Simulation summary

With rVV10, we obtain for a sheet of HfSSe (P3m1) (4 layers) a calculated VBM–CBM gap of 0.63 eV.
Calculations on the (110) facet of L10 CoPt (P4/mmm) (9.5 Å thick film) with rVV10 yield a calculated VBM–CBM gap of 0.00 eV. In the lab, bulk CoPt (phase not stated) shows a band gap of 0 eV (metallic, no gap).
Calculations on a (10-10)-cut slab of CrTe (around 10 angstroms thick, outermost tellurium swapped out for selenium) with GGA-PBE yield a calculated VBM–CBM gap of 0.00 eV.
With HSE06@PBE, we obtain for the (110) facet of vacancy-ordered double perovskite Cs2PbCl6 (Fm-3m) (7.7 Å thick film) a calculated VBM–CBM gap of 2.79 eV.
With PBE0@PBE, we obtain for the (110) surface of Ca3BN3 (P4/mmm) (12.6 Å film) a calculated VBM–CBM gap of 2.40 eV.
Calculations on the (11-20) facet of Sn2GeSi (R3m) (8.6 Å thick hydrogen-passivated film) with HSEsol yield a calculated VBM–CBM gap of 1.51 eV.
With DFT-LDA, we obtain for the (10-10) surface of PtCuSn2 (P-3m1) (7.1 Å film) a calculated VBM–CBM gap of 0.00 eV.
With HSE06@PBE, we obtain for a free-standing 2D crystal of SiS2 (P42/nmc) (thickness of 3 layers) a calculated VBM–CBM gap of 2.66 eV.
With PBE0@PBE, we obtain for the (110) surface of SiTe2 (I-42d) (15.5 Å film) a calculated VBM–CBM gap of 2.23 eV.
With PBE0@PBE, we obtain for a free-standing 2D crystal of Bi4S3Se3 (C2/m) (thickness of 2 layers) a calculated VBM–CBM gap of 1.60 eV.
Calculations on CdHg4STe4 (Cm) with DFT-LDA yield a calculated VBM–CBM gap of 0.00 eV.
With GGA-PBEsol, we obtain for the (0001) facet of SiSn (P63/mmc) (6.9 Å thick hydrogen-passivated film) a calculated VBM–CBM gap of 0.70 eV.
With GGA-PBE, we obtain for ZrGeO4 (Cmmm) a calculated VBM–CBM gap of 1.32 eV.
Calculations on MnFe4B2Si (I4/mcm) with DFT-LDA yield a calculated VBM–CBM gap of 0.00 eV.
With HSE06@PBE, we obtain for Ga2PAs (P3m1) a calculated VBM–CBM gap of 1.62 eV. Experimentally, Ga2PAs (alloy, F-43m) has a band gap of 2.0 eV (300 K).
With vdW-DF, we obtain for the (111) surface of Ru2P (Fm-3m) (12.7 Å film) a calculated VBM–CBM gap of 0.00 eV.